Simulation summary

crystal  symmetry  system  functional  volume [Å³ per atom]  measured
Bi5Sb3  R3m  +1.6% uniaxial strain along [11-20]  PBE  35.4  -
Ga1 In1 P2  P3m1, #156  -1.6% biaxial strain in the (0001) plane  GFN1-xTB (tight binding)  23.6  -
Cd1 S5 Zn4  R3m, #160  +2.4% biaxial strain in the (0001) plane  r2SCAN  21.3  -
K1 La1 Pt2 Sb2  Pmm2, #25  -1.5% biaxial strain in the (001) plane  PBE  26.6  -
Hf1 N4 Ta1 Zr2  P4mm, #99  -  PBE  11.7  -
Pb2 Se1 Te1  P4mm, #99  -  r2SCAN  32.7  -
Al1 As1 Ga1 Sb1  Pmm2, #25  -  PET-OMAD-S (machine-learned potential)  25.7  -
Ti2ZrS6  P-3m1  -  PBE+D3(BJ)  19.3  -
In8 S2 Se3 Te3  Pm, #6  -  r2SCAN+D3(BJ)  31.2  -
Ag3 Al5 Cu4  Cmm2, #35  at 10 GPa  EAM (force field)  14.5  -
rock-salt HfC  Fm-3m  -0.5% biaxial strain in the (110) plane  optB88-vdW  12.5  -
hcp Zn  -  at 2 GPa  PBE+D3(BJ)  13.8  Zn (P63/mmc) at ambient pressure: volume 15.21 Å³/atom (diffraction)
Ga2 S1 Te1  P4/mmm, #123  at 1 GPa  LDA  20.4  -
alpha-quartz SiO2  P3221  -0.75% biaxial strain in the (11-20) plane  PBE+D3(BJ)  12.2  unstrained SiO2 (P3121): volume 12.62 Å³/atom (diffraction)
O3 Si1 Zr2  P-6m2, #187  -  PBE  13.7  -
C1 Ta1 W1  P3m1, #156  -  PBEsol  12.9  -
Co1 Ni1 Pd1 Pt1  Pmmm, #47  -  EAM (force field)  12.9  -
Ho2 Mn3 Os1  Ama2, #40  -  PBE  17.1  -
AlBNSb  P3m1  -  PBEsol  14.5  -
Hf2 Se10 V2 Zr1  R3m, #160  -  PBEsol  21.1  -
TiTaCo6  P4/mmm  -  MACE-MPA-0 (machine-learned potential)  11.9  -
Lu2 Nb1 O8 Ta1  P2, #3  -  PBEsol  11.7  -
heazlewoodite (Ni₃S₂)  -  -  r2SCAN+rVV10  13.0  volume 13.60 Å³/atom (diffraction)
Hf3 N4 Nb1  R-3m, #166  -1% biaxial strain in the (0001) plane  PBE  11.3  -